{"compound": "ordered Mg₀.₂Cd₀.₈Ag", "space_group": "P4/mmm", "system": "biaxially strained by -1% in the (110) plane", "method": "PET-OMAD-S (machine-learned potential)", "average volume per atom [Å³/atom]": 17.8}
{"compound": "Na-Mg-Pt compound NaMgPt₄", "space_group": "P6̄", "method": "SevenNet-0 (machine-learned potential)", "average volume per atom [Å³/atom]": 16.1}
{"compound": "Li-In compound LiIn₇", "space_group": "P6̄m2", "method": "PBEsol", "average volume per atom [Å³/atom]": 24.4}
{"compound": "Ag₂CdSiSe₄", "space_group": "Fmm2", "method": "MACE-MPA-0 (machine-learned potential)", "average volume per atom [Å³/atom]": 26.7}
{"compound": "cesium rubidium tin iodide (CsRbSnI₆)", "space_group": "F4̄3m", "method": "PBE", "average volume per atom [Å³/atom]": 47.4}
{"compound": "manganese bismuth", "space_group": "P6₃/mmc", "system": "biaxially strained by +1.2% in the (0001) plane", "method": "SevenNet-l3i5 (machine-learned potential)", "average volume per atom [Å³/atom]": 23.6, "observed": "unstrained MnBi (P63/mmc): volume 24.50 Å³/atom (diffraction)"}
{"compound": "ScInYGaN₄", "space_group": "P2/m", "system": "uniaxial strain ε = -1.6% along [100]", "method": "PBEsol", "average volume per atom [Å³/atom]": 11.9}
{"compound": "ordered Ge₀.₂₅Si₀.₇₅C", "space_group": "P3m1", "system": "biaxially strained by -1% in the (0001) plane", "method": "GFN1-xTB (tight binding)", "average volume per atom [Å³/atom]": 11.3}
{"compound": "lithium barium gallium phosphide (LiBaGaP₂)", "space_group": "I4̄m2", "system": "uniaxial strain ε = +1% along [001]", "method": "PBEsol", "average volume per atom [Å³/atom]": 20.7}
{"compound": "ScB2N3", "space_group": "Fmm2", "method": "rVV10", "average volume per atom [Å³/atom]": 10.2}
{"compound": "NbTaCSi", "space_group": "R3m", "system": "pressure: 2.5 GPa", "method": "PET-OMat-S (machine-learned potential)", "average volume per atom [Å³/atom]": 14.1}
{"compound": "titanium iridium nickel silicide (Ti₂IrNiSi₂)", "space_group": "Pmn2₁", "system": "biaxially strained by +1.5% in the (100) plane", "method": "r2SCAN", "average volume per atom [Å³/atom]": 14.0}
{"compound": "bcc sodium", "system": "pressure: 6 GPa", "method": "PET-OMat-S (machine-learned potential)", "average volume per atom [Å³/atom]": 25.3, "observed": "Na (Im-3m) at ambient pressure: volume 37.98 Å³/atom (78 K, diffraction)"}
{"compound": "titanium disulfide", "space_group": "P3̄m1", "method": "LDA", "average volume per atom [Å³/atom]": 17.4, "observed": "volume 18.96 Å³/atom (diffraction)"}
{"compound": "LiSrGaP2", "space_group": "I-4m2", "system": "-2% uniaxial strain along [110]", "method": "PBEsol", "average volume per atom [Å³/atom]": 19.1}
{"compound": "tin lead oxide (Sn₉Pb₃O₁₆)", "space_group": "C222", "method": "r2SCAN", "average volume per atom [Å³/atom]": 17.6}
{"compound": "nickel(II) oxide", "space_group": "R3̄m", "method": "MACE-MPA-0 (machine-learned potential)", "average volume per atom [Å³/atom]": 9.6, "observed": "NiO (Fm-3m): volume 9.12 Å³/atom (diffraction)"}
{"compound": "magnesium manganese aluminum selenide (Mg₂Mn₃AlSe₈)", "space_group": "R3̄m", "system": "biaxially strained by +1% in the (112̄0) plane", "method": "MACE-MPA-0 (machine-learned potential)", "average volume per atom [Å³/atom]": 23.3}
{"compound": "ordered Ta₀.₄Nb₀.₆N", "space_group": "R3̄m", "system": "pressure: 10 GPa", "method": "PBE", "average volume per atom [Å³/atom]": 10.5}
{"compound": "cerium ruthenium phosphide (CeRu₄P₁₂)", "space_group": "Im3̄", "method": "LDA", "average volume per atom [Å³/atom]": 14.9}
{"compound": "Ge2Sn2S3Se", "space_group": "Pm", "system": "at 4 GPa", "method": "optB88-vdW", "average volume per atom [Å³/atom]": 22.8}
{"compound": "SnSi₂O₆", "space_group": "C222", "system": "uniaxial strain ε = -1.2% along [010]", "method": "rigid-ion Morse (force field)", "average volume per atom [Å³/atom]": 16.8}
{"compound": "niobium titanium silicide (NbTiSi₄)", "space_group": "Amm2", "method": "PET-OMat-S (machine-learned potential)", "average volume per atom [Å³/atom]": 14.7}
{"compound": "lead tin ruthenium oxide (Pb₂SnRuO₆)", "space_group": "P4/mmm", "system": "pressure: 12 GPa", "method": "SevenNet-0 (machine-learned potential)", "average volume per atom [Å³/atom]": 12.6}
{"compound": "Pb2TiSnO6", "space_group": "Pmm2", "method": "MACE-MPA-0 (machine-learned potential)", "average volume per atom [Å³/atom]": 13.6}
{"compound": "ordered Ge₀.₈Si₀.₂", "space_group": "I4̄m2", "method": "PBE", "average volume per atom [Å³/atom]": 23.0}
{"compound": "ordered W₀.₅Mo₀.₅Te₂", "space_group": "C2/m", "system": "uniaxial strain ε = +0.8% along [001]", "method": "rev-vdW-DF2", "average volume per atom [Å³/atom]": 25.5}
{"compound": "LuYO3", "space_group": "P3m1", "method": "PBEsol", "average volume per atom [Å³/atom]": 12.7}
{"compound": "cadmium oxide", "space_group": "P4₂/mnm", "method": "PBEsol", "average volume per atom [Å³/atom]": 17.1, "observed": "CdO (Fm-3m): volume 12.94 Å³/atom (diffraction)"}
{"compound": "titanium dioxide", "space_group": "Fd3̄m", "system": "pressure: 1.5 GPa", "method": "WC", "average volume per atom [Å³/atom]": 23.9, "observed": "TiO2 (P42/mnm) at ambient pressure: volume 10.40 Å³/atom (diffraction)"}
{"compound": "W₃TaS₇Se", "space_group": "P3m1", "method": "PBE+D3(BJ)", "average volume per atom [Å³/atom]": 18.0}
{"compound": "sodium nitrite", "space_group": "Imm2", "system": "uniaxial strain ε = -0.8% along [001]", "method": "BLYP+D3(BJ)", "average volume per atom [Å³/atom]": 12.8, "observed": "unstrained NaNO2 (Imm2): volume 13.83 Å³/atom (diffraction)"}